LiLuSn in F4̄3m, No. 216 (without spin polarization) was studied in r2SCAN, where its shear modulus equals 39 GPa and its Young's modulus of elasticity equals 94 GPa. Within r2SCAN, K₂Cu₈S₇ in Imm2, No. 44 is found to have an atomic volume of 17.9 Å³ per atom. Within r2SCAN+U, K₂CrCl₄F₂ in C2/m, No. 12 (remark: the magnetic order is undecided) is found to have a magnetization M of 0.00 Bohr magnetons per atom. spinel Mn ferrite was studied in r2SCAN+rVV10, where its calculated energy gap equals 0.00 eV. Experimentally, MnFe2O4 (Fd-3m) has an optical gap of 1.5 eV (nanostructure, 6 nm, diffuse reflectance). YAgSb₂ in P4/nmm, No. 129 was studied in r2SCAN, where its atomic volume equals 24.6 Å³ per atom. Sr2TaMoO6 in Fm-3m was studied in r2SCAN+U, where its formation energy per atom equals -3.08 eV/atom. Within a learned potential, harmonic, on a structure that the potential relaxed and DFT didn't, Li3Cr2O5 in P1 is found to have a MLIP-predicted lowest ω_opt(Γ) (< 0 if imaginary) of 188 cm⁻¹, a highest zone-centre mode wavenumber from an ML force field neglecting LO/TO splitting of 697 cm⁻¹, a minimum phonon frequency over cell-doubling q-points with a machine-learned interatomic potential (negative values denote imaginary frequencies) of 110 cm⁻¹, an imaginary soft-mode frequency from an ML potential (most negative value, 0 if none) of 0 cm⁻¹, a maximum phonon frequency (machine-learning potential) of 729 cm⁻¹ and an average phonon frequency from a machine-learning interatomic potential of 409 cm⁻¹. Within PBE, KSnF₅ in Cmcm, No. 63 is found to have a formation energy per atom of -2.59 eV/atom. Within G0W0@r2SCAN, HfAuAl in F-43m (start: r²SCAN) is found to have a G0W0-corrected r2SCAN minimum direct band gap of 1.06 eV and an Eg,dir − Eg (G0W0 on r2SCAN) of 0.20 eV. Within r2SCAN+rVV10, Cs₃Sn₂I₉ in R3m, No. 160 is found to have a mass per unit volume of 4.83 g/cm³, a signed distance to the hull of all other phases (positive above) of 15 meV/atom, a crystal binding energy relative to isolated atoms of 2.66 eV/atom and a DOS at the Fermi level of 0.26 per eV per atom. α-gallium(III) nitride was studied in HSE06, where its calculated energy gap equals 3.20 eV. In the lab, GaN (P63mc) shows a band gap of 3.51 eV (wurtzite, 2 K). Ta₂OsIr in I4/mmm, No. 139 was studied in r2SCAN, where its formation energy per atom equals -0.44 eV/atom. GdIr in Cmcm, No. 63 was studied in r2SCAN, where its formation energy per atom equals -0.74 eV/atom. Within r2SCAN, Rb3K5S4 in P-43m is found to have a formation energy per atom of -1.24 eV/atom. Within HSE06, LiFeSe₂ in I4̄2d, No. 122 is found to have a calculated energy gap of 2.19 eV. Ba3Si2As4 in C2/c (temperature: 300) was studied in Boltzmann equation in PET-MAD, on a structure that the potential relaxed and DFT didn't, where its average κL at 300 K (MLIP, BTE) equals 0.95 W/(m·K), its lattice thermal conductivity along the most conductive direction at 300 K from the Boltzmann transport equation with a machine-learned potential equals 1.10 W/(m·K), its MLIP-BTE phonon thermal conductivity at 300 K, minimised over all directions equals 0.85 W/(m·K), its anisotropy factor κ_lat(max)/κ_lat(min) at T = 300 K from the BTE with MLIP force constants equals 1.30, its MLIP-BTE average κ_lat at 300 K with no isotope scattering equals 0.96 W/(m·K) and its MLIP-BTE average phonon linewidth normalized by frequency at 300 K equals 2.3 %. potassium hexabromoosmate(IV) in I4/mmm, No. 139 was studied in r2SCAN, where its highest magnetic moment on any atom equals 1.25 μB, its saturation magnetization equals 0.00 T and its energy change from FM to the most stable non-FM ordering equals -27 meV per magnetic atom. Within HSE06, KAlCr₂O₈ in C2/m, No. 12 is found to have a calculated direct band gap of 3.78 eV. RbNaIrO4 in P-1 (transition: Néel) was studied in r2SCAN fit to orders, mean field, where its mean-field Néel temperature T_N from energy mapping equals 615 K. Ta₃MoN₄ in P6̄m2, No. 187 was studied in PBE, where its atomic volume equals 10.7 Å³ per atom. CsRbTe in F4̄3m, No. 216 was studied in r2SCAN, where its atomic volume equals 56.3 Å³ per atom. Within r2SCAN, RbCu₂VS₄ in Ama2, No. 40 is found to have an atomic volume of 22.9 Å³ per atom. When it is measured, the volume is 22.71 Å³/atom (293 K, diffraction). Within r2SCAN+rVV10, GdAg2 in Imma is found to have a calculated energy gap of 0.00 eV. Within PBE, MgTeO3 in P21/c is found to have a mass per unit volume of 4.40 g/cm³, a signed distance to the hull of all other phases (positive above) of 13 meV/atom and a crystal binding energy relative to isolated atoms of 4.38 eV/atom. Gd4ZnAl in I422 was studied in PBE, where its atomic volume equals 27.9 Å³ per atom. Within r2SCAN+rVV10, Fe2Cl7 in P-31m is found to have a saturation magnetization of 0.43 T. Within HSE06, Sr₂RhOsO₆ in I4/m, No. 87 is found to have a calculated direct band gap of 1.27 eV. Within r2SCAN+U, Li₄NiSbO₆ in C2, No. 5 is found to have a formation energy per atom of -1.91 eV/atom. Within r2SCANh, Sr₂NbO₃N in Cmc2₁, No. 36 is found to have a formation energy per atom of -2.70 eV/atom. Within PBE, Gd2MgPd2 in P4/mbm is found to have a formation energy per atom of -0.75 eV/atom. Na₂PtAs₂ in P2₁/c, No. 14 was studied in HSE06, where its calculated energy gap equals 1.01 eV. Zn2SeS in P-4m2 was studied in r2SCAN, where its mass per unit volume equals 4.76 g/cm³, its signed distance to the hull of all other phases (positive above) equals 10 meV/atom and its crystal binding energy relative to isolated atoms equals 3.01 eV/atom.